First-principles data

Within HSE, ordered Mg0.5Zn0.5O [P4/nmm] (pressurized to 4 GPa) is found to have a calculated minimum direct energy gap of 4.839 eV. In the lab, Mg0.5Zn0.5O (alloy, P63mc) shows a band gap of 4.5 eV (film). Sn2BO3Br [P321] was studied in TPSS, where its calculated minimum direct energy gap equals 2.893 eV. ordered In0.4Ga0.4Al0.2As [R3m] (lattice parameters set to In2Ga2AlP5 values) was studied in evGW0@r2SCAN, where its calculated minimum direct energy gap equals 1.516 eV. ordered BeZnTe0.5Se1.5 [Pm] was studied in HSE, where its calculated minimum direct energy gap equals 2.330 eV.